Computed values

Task: estimate the DFT (r2SCAN) result for the (001) surface of CoSn4 in I41/acd (11.5 Å film).
Answer: surface energy 0.58 J/m²

Task: estimate the DFT (r2SCAN) result for a neutral Pt vacancy (site 1 of 5) in La2Pt8P in Cm (33-atom cell).
Answer: DOS within ~0.4 eV of EF 0.432 states/eV per atom

Q: What does DFT (r2SCAN) give for vanadium substituting for titanium in LiNbO3-type TiMgO3 (1-in-8 replacement)?
A: The substitutional energy is 2.57 eV.

Q: What does DFT (r2SCAN) give for copper substituting for platinum (CuPt) (12-fold site) in InPt5Ge in P4/mmm (1-in-20 replacement)?
A: The DOS within ~0.4 eV of EF is 0.342 states/eV per atom.

Q: What does MS0 give for a (10-10) surface slab of InCu (slab thickness of about 11 Å)?
A: The WF is 4.38 eV.

Task: estimate the DFT (LDA) result for a (110) slab of Ru3TaGe2 in P4/mmm (8.5-Å-thick slab).
Answer: DOS within ~0.2 eV of EF 0.419 states/eV per atom

Task: estimate the r²SCAN-L result for Zr substituting for Sr in SrAg5 in F-43m (1 in 4).
Answer: DOS within ~0.4 eV of EF 0.456 states/eV per atom

Task: estimate the DFT (LDA) result for a 2D slab of Bi3Sb3S2Te7 in P1 (2-layer) (remark: doubtful).
Answer: electron affinity χ 4.50 eV

Task: estimate the DFT (LDA) result for a (100) slab of InCaO2Cl in C2/m (5.4-Å-thick slab) (remark: doubtful: it includes the strain energy of another functional's geometry).
Answer: surface energy 0.90 J/m²

Q: What does DFT (r2SCAN) give for the neutral oxygen vacancy (Vac(O)) (site 1 of 2) in VTi2O6 in P42/mnm (36-site supercell)?
A: The calculated largest energy gap near the Fermi level is 1.235 eV and the calculated energy separation between the highest filled and lowest empty states is 0.000 eV.

Q: What does DFT-PBEsol give for the neutral aluminum vacancy (VAl) (10-fold site) in Al5Pd in I4/mcm (48-atom supercell, Al-rich conditions)?
A: The defect formation enthalpy ΔHf is 0.78 eV.

Task: estimate the PET-OMat-S (machine-learned potential) result for AlAg3 in P-6m2.
Answer: ΔEf -0.05 eV/atom

Task: estimate the HISS result for ordered In0.75Al0.25As in I-42m.
Answer: calculated largest energy gap near the Fermi level 1.337 eV and calculated energy separation between the highest filled and lowest empty states 1.337 eV

Task: estimate the hybrid DFT (HSE06) result for arsenic substituting for sulfur (AsS) (site 2 of 2) in a sheet of Mo2S2SeTe (x_As = 8.33%) (remark: doubtful).
Answer: WF 5.20 eV

Task: estimate the hybrid DFT (HSE06) result for a (11-20) slab of ZnCs4As2 in R-3m (6.2-Å-thick slab).
Answer: avg. NN distance rNN 2.972 Å, height difference between the highest and lowest nuclei in the film 4.211 Å and shortest interatomic distance 2.310 Å

Task: estimate the hybrid DFT (HSE06) result for Ca3PBr2Cl in P4/mmm.
Answer: GH 26.48 GPa, Hill-averaged Young's modulus 64.98 GPa, formation energy referenced to the Pm-3m phases of Ca3PBr3 and Ca3PCl3 4.376 meV atom⁻¹, Poisson's ratio from the Hill-averaged bulk and shear moduli 0.227, polycrystalline longitudinal sound velocity 5.076 km/s and polycrystalline transverse sound velocity 3.017 km/s

Task: estimate the MACE-MPA-0+D3(BJ) (machine-learned potential) result for a neutral I vacancy in HfTeHI in R3m (28-atom cell, from the pure elements).
Answer: defect formation enthalpy ΔHf 2.98 eV

Q: What does DFT-PBEsol give for Cd substituting for In in Pt4In in C2/c (1 in 6) (remark: doubtful: it relaxed to a cell whose proportions differ from the given one's by over 8%)?
A: The substitutional energy is 0.64 eV.

Task: estimate the HSE12 result for the (10-11) surface of Li2CaAg2P2 in R-3m (7.3 Å film).
Answer: calculated E_gap 1.17 eV

Q: What does DFT (r2SCAN) give for Na3PS4 in Pmn21?
A: The median energy of optical excitations is 7.829 eV.

Q: What does DFT (r2SCAN) give for aluminum substituting for gallium (AlGa) in SnGaAuZr in Pmmm (1-in-8 replacement)?
A: The substitutional energy is -0.11 eV.

Task: estimate the HLE17 result for chlorine substituting for oxygen (ClO) in RhTaBaO6 in P312 (x_Cl = 16.7%).
Answer: calculated largest energy gap near the Fermi level 1.165 eV and calculated energy separation between the highest filled and lowest empty states 0.357 eV

Task: estimate the DFT-PBEsol result for ZrNi2Si2 in P4/nmm (remark: without LO-TO splitting).
Answer: highest-frequency Γ mode without LO–TO splitting 442 cm-1

Q: What does MACE-MPA-0 (machine-learned potential) give for the neutral rhodium vacancy (VRh) in Co4RhTi in F-43m (24-atom supercell, referenced to the pure elements)?
A: The defect formation enthalpy ΔHf is 2.67 eV.

Task: estimate the hybrid DFT (HSE06) result for the neutral niobium vacancy (VNb) (site 3 of 4) in Nb4TaZrN6 in P3m1 (48-site supercell).
Answer: DOS within ~0.4 eV of EF 0.206 states/eV per atom

Task: estimate the hybrid DFT (HSE06) result for a (010) slab of AlMo3V3 in P-1 (11.3-Å-thick slab) (remark: doubtful: it includes the strain energy of another functional's geometry).
Answer: surface energy 2.81 J/m²

Q: What does DFT (r2SCAN) give for Pb substituting for Sc in Y2Sc2GaN5 in R-3m (1 in 6)?
A: The substitutional energy is 7.03 eV.

Task: estimate the HSE06+D3(BJ) result for a 2D slab of Ti2HfTe6 in P-31m (4-layer).
Answer: DOS within ~0.2 eV of EF 0.262 states/eV per atom

Task: estimate the DFT (r2SCAN) result for Ni2MoSi3 in Pmc21.
Answer: cell parameter a 3.415 Å, b-axis length 8.659 Å, lattice constant c 5.187 Å, density 6.443 g cm⁻³, avg. NN distance rNN 2.302 Å and average distance from Mo to its 10 nearest neighbors 2.615 Å

Task: estimate the GW (G0W0@r²SCAN) result for lead substituting for germanium (PbGe) in post-perovskite MgGeO3 (1-in-6 replacement).
Answer: calculated largest energy gap near the Fermi level 4.061 eV and calculated energy separation between the highest filled and lowest empty states 4.061 eV
When undoped MgGeO3 (Pbca) is measured, the optical gap is 5.68 eV (polycrystal, 295 K, diffuse reflectance).

Task: estimate the HISS result for the (10-11) surface of MgRh2Bi4 in R-3m (11.6 Å film) (remark: doubtful).
Answer: DOS within ~0.2 eV of EF 0.477 states/eV per atom

Task: estimate the DFT (r2SCAN) result for Zn substituting for B in Al2BAs3 in I-4m2 (1 in 5).
Answer: cell parameter a 3.834 Å, lattice constant c 16.50 Å, mean dopant-site bond length (CN = 4) 2.509 Å and atomic volume change ΔΩ/Ω0 2.610 %